Compound, Space group, Case, Theory, Remark, Result, measured
Zr2TaCo2Si3, #36, -, DFT-PBEsol, -, lattice parameter a 3.733 Å; unit cell dimension b 9.870 Å; unit-cell parameter c 12.64 Å; theoretical density 8.067 g/cm³; mean nearest-neighbour distance 2.408 Å; minimum first-shell coordination distance d_min of Zr 2.628 Å, -
anatase TiO2, -, +2% [110] uniaxial strain, HSEsol, -, calculated electronic band gap 3.5 eV, "unstrained TiO2 (anatase, I41/amd): band gap = 3.14 eV (powder, single-beam photoacoustic spectroscopy)"
cubic perovskite BaVO3, -, -, DFT-PBEsol, -, elastic stiffness constant C44 134.7 GPa; ν_VRH 0.238; polycrystalline longitudinal sound velocity 7.293 km/s; v_t (polycrystal) 4.273 km/s; Θ_D (elastic) 616.0 K, -
CaSc2NbO6, #155, -, DFT-r2SCAN, -, DOS at the Fermi level 0.414 states/eV per atom, -
SrCd2As2, #164, "biaxial ε_∥ = -1.2%, (0001) plane", DFT-PBEsol, -, cell volume per atom 25 A^3/atom, -
CrVO4, Cmmm, -1% uniaxial strain along [001], SevenNet-l3i5 (machine-learned potential), -, cell volume per atom 10 A^3/atom, unstrained CrVO4 (Cmcm): volume = 11.38 Å³/atom (diffraction)
TiVWGe6, #3, -1.2% [010] uniaxial strain, DFT-PBE, -, cell volume per atom 15 A^3/atom, -
TaCuAl, Amm2, at 4 GPa, DFT-r2SCAN, -, cell volume per atom 14 A^3/atom, -
NaLiSbNbO6, #146, -, DFT-r2SCAN, -, cell volume per atom 11 A^3/atom, -
MnZnS2, Cm, -, r2SCAN+rVV10, -, net magnetization 0.0 μ_B/atom, -
InGaN2, #160, -, CHGNet 0.3.0 (machine-learned potential), without LO-TO splitting, highest Γ-point phonon frequency 564 cm-1, -
W2MoO9, P-3m1, -, TPSS, doubtful, direction-averaged hole mass m_h (harmonic mean) 1.657 m_0, -